{"formula": "orthorhombic WRuCoNi", "sg": "Pmmm, orthorhombic", "case": "+3% (001) biaxial strain", "xc": "HSE", "volume [Å³ per atom]": 13}
{"formula": "dehydroxylated pyrophyllite (Al2Si4O11)", "xc": "r²SCAN+D3(BJ)", "volume [Å³ per atom]": 13, "observed": "volume = 13.06 Å³/atom (diffraction)"}
{"formula": "cubic ordered ZnS0.25Se0.75", "sg": "P-43m, cubic", "case": "at 2 GPa", "xc": "LDA", "volume [Å³ per atom]": 20}
{"formula": "PtNiTe4", "sg": "C2/m", "xc": "LDA", "volume [Å³ per atom]": 23}
{"formula": "trigonal ordered Sn0.5Ge0.5Pb2", "sg": "P3m1, trigonal", "xc": "GGA-PBEsol", "volume [Å³ per atom]": 37}
{"formula": "hexagonal NaCaLuH6", "sg": "P-6, hexagonal", "case": "at 2.5 GPa", "xc": "GGA-PBEsol", "volume [Å³ per atom]": 10}
{"formula": "tetragonal ordered Hf0.5Zr0.5O2", "sg": "P-4m2, tetragonal", "case": "at 2.5 GPa", "xc": "r²SCAN", "volume [Å³ per atom]": 11}
{"formula": "hexagonal ordered Ba0.5Sr0.5Au2", "sg": "P6/mmm, hexagonal", "xc": "GGA-PBEsol", "volume [Å³ per atom]": 26}
{"formula": "tetragonal TiZrIn", "sg": "I4mm, tetragonal", "xc": "r²SCAN", "volume [Å³ per atom]": 21}
{"formula": "trigonal Zr2TiHfN4", "sg": "P3m1, trigonal", "xc": "r²SCAN", "volume [Å³ per atom]": 11}
{"formula": "rhombohedral KNa2Au3P2", "sg": "R-3m, rhombohedral", "xc": "HSE", "volume [Å³ per atom]": 24}
{"formula": "InAl3AsSb3", "sg": "Amm2", "xc": "r²SCAN+D3(BJ)", "volume [Å³ per atom]": 29}